| compound | symmetry | system | theory | remark | highest zone-center phonon frequency [cm-1] | expt. |
|---|---|---|---|---|---|---|
| GaAl2As3 | P3m1 | -2% biaxial strain in the (10-10) plane | PBEsol | without LO-TO splitting | 382 | - |
| NbSi2Ta2 | P4/mbm | - | PET-OMAD-S (machine-learned potential) | without LO-TO splitting | 465 | - |
| IrO2 | P4_2/mnm | applied [100]–[001] shear of +3.38% | r²SCAN | without LO-TO splitting | 754 | unstrained IrO2 (rutile, P42/mnm): highest zone-centre phonon = 752 cm⁻¹ (A1g, highest of Raman-active modes only, Raman scattering) |
| Ga2O3 | Ia-3 | - | r²SCAN | without LO-TO splitting | 724 | Ga2O3 (beta, monoclinic, C2/m): highest zone-centre phonon = 767.3 cm⁻¹ (293 K, polarized micro-Raman) |